As measured, Ba3PbO (Pm-3m) has a volume of 32.54 Å³/atom (diffraction). SevenNet-l3i5 (machine-learned potential) predicts that inverse perovskite Ba3PbO in Pm-3m has a mean atomic volume of 34.3 A^3/atom.
PBE+D3(BJ) gives a 2D slab of HfSnS2Se2 in P2/m (number of layers: 1) a cleavage energy E_cl of 0.36 J m-2.
MACE-MPA-0 (machine-learned potential) predicts that the (100) surface of TaTiRu2 in Pmma (4.4 Å film) has an E_surf of 2.00 J m-2.
HSE predicts that InGa2AlP4 in P-4m2 has a calculated largest energy gap near the Fermi level of 2.150 eV and a calculated HOMO-LUMO gap of 2.150 eV.
PBE+D3(BJ) predicts that Cu2NI in I-4m2 has a density of electronic states g(E) within roughly 0.4 eV on either side of the Fermi level of 0.595 states/eV per atom.
r²SCAN gives neutral silicon on the cobalt site in CoNi2Si6 in C2/m (36-atom cell, μ_i = μ_i(pure element)) a defect formation enthalpy ΔH_f of 4.33 eV.
GGA-PBEsol predicts that a neutral Cu interstitial in Al5InGa2P6As2 in P1 (32-atom cell, from the pure elements) has a defect formation enthalpy ΔH_f of 1.65 eV.
GGA-PBE predicts that neutral nitrogen on the germanium site in Ge3Si3N8 in P-6 (simulation box of 28 atoms) has a total spin moment per cell of 1 μ_B and a maximum local spin moment of 0.278 μ_B.
HSE06@PBE predicts that RbLiO (11-20) in P63/mmc (3.4 Å thick layer) has a calculated band gap of 2.00 eV.
PW91 gives a neutral N interstitial in Hf5CN4 in I4/m (30-atom cell) a density of electronic states g(E) within roughly 0.4 eV on either side of the Fermi level of 0.218 states/eV per atom.
Experimentally, CdO (Fm-3m) has a mean surface energy of 0.5 J/m² (rough surface enthalpy from heat of dissolution of powder, heat of solution calorimetry). GGA-PBE gives zinc-blende cadmium oxide (110) (3.5 Å thick layer) (remark: doubtful: it includes the strain energy of another functional's geometry) an E_surf of 0.67 J m-2.
GGA-PBE predicts that a neutral hydrogen interstitial defect in SnSiO4 in C2221 (24-atom cell, μ_i = μ_i(pure element)) has a defect formation enthalpy ΔH_f of 0.47 eV.